First-principles data

| Formula | Symmetry | System | experiment | Functional | Remark | Maximum zone-center phonon frequency (no LO-TO splitting) [cm-1] |
|---|---|---|---|---|---|---|
| GaIr2W | P4/mmm | - | - | DFT (PBEsol) | without LO-TO splitting | 230 |
| Sc2GeO5 | Cmc21 | constrained to the Sc2SiO5 lattice | - | DFT (PBEsol) | without LO-TO splitting | 885 |
| SnPb3MgSe5 | R3m | - | - | PET-OMAD-S (machine-learned potential) | without LO-TO splitting | 231 |
| SnCdS2 | Amm2 | - | - | DFT-LDA | without LO-TO splitting | 215 |
| NiIr4Si2 | R-3m | +3% biaxial strain parallel to (0001) | - | r2SCAN meta-GGA | without LO-TO splitting | 390 |
| 3R-MoS2 | R3m | at 4 GPa | MoS2 (P63/mmc) at ambient pressure: highest zone-centre phonon 470 cm⁻¹ (300 K, infrared reflectivity) | r2SCAN+D3(BJ) | without LO-TO splitting | 479 |
| δ-SnAu | P63/mmc | +1% uniaxial deformation along [1-100] | - | DFT (PBEsol) | doubtful: the k-mesh, or the interpolation on it, may be too coarse; without LO-TO splitting | 164 |
| Hf2PdAg | Fm-3m | - | - | MACE-MPA-0 (machine-learned potential) | without LO-TO splitting | 113 |
| IrCu8 | I4/mmm | -0.75% uniaxial strain along [110] | - | DFT (PBEsol) | without LO-TO splitting | 247 |
| Nb2Cr3Mo | R-3m | +0.5% biaxial strain in the (0001) plane | - | HSE06 hybrid DFT | without LO-TO splitting | 395 |
| BiYNa2O4 | P2/m | - | - | r2SCAN+D3(BJ)-ATM | without LO-TO splitting | 485 |
| Mn3Mo2Si | R-3m | - | - | SevenNet-l3i5 (machine-learned potential) | without LO-TO splitting | 447 |